Calculated properties

4H-germanium | Tersoff (force field) | volume per atom: 22.6 Å³ per atom; vs measured: Ge (Fd-3m): volume 22.63 Å³/atom (298 K, diffraction)